| Formula | Symmetry | Case | Theory | V/N [Å^3/atom] | experimental value |
|---|---|---|---|---|---|
| Sr₂IrPt₃In₄ | P4̄m2 | at 3 gigapascals | HSE06 | 22.3 | - |
| ordered CuIn₀.₅Al₀.₅Se₂ | Aem2 | - | PBEsol | 22.8 | - |
| CaMgSn₂P₄ | I4̄ | - | PET-MAD-S 1.6+D3(BJ) (machine-learned potential) | 26.5 | - |
| TlPdF₃ | Pm3̄m | - | HSE06 | 15.9 | - |
| AuSn₂Te₃ | Immm | - | PET-OMat-S (machine-learned potential) | 29.3 | - |
| C₁₄H₈Fe₂N₆O₄S₄ | P1̄ | at 2 gigapascals | r2SCAN+D3(BJ) | 11.2 | C14H8Fe2N6O4S4 (P-1) at ambient pressure: volume 12.81 Å³/atom (273 K, diffraction) |
| Ti₇Te | Fm3̄m | - | PBEsol | 16.8 | - |
| SnGe3 | Imm2 | - | vdW-DF-cx | 26.7 | - |
| BaAsTe₂F | C2/m | - | rVV10 | 30.1 | - |
| Ta₃Bi₄ | I4/mmm | - | MACE-MPA-0 (machine-learned potential) | 26.7 | - |
| ZnGa₂S₄ | P3̄m1 | at 2 gigapascals | HSE06+D3 | 19.5 | - |
| Cu₃AsSe₄ | I4̄2m | - | PBEsol | 21.0 | - |
| RuCo₄Al₅ | P4/mmm | - | BEEF-vdW | 12.1 | - |
| Ir₂NiSn | P4/mmm | - | MACE-MPA-0 (machine-learned potential) | 14.8 | - |
| CsLiHgF₆ | P312 | - | r2SCAN | 18.6 | - |
| La₂AsN | P4/mmm | uniaxially strained by -1.2% along [110] | PBEsol | 23.6 | - |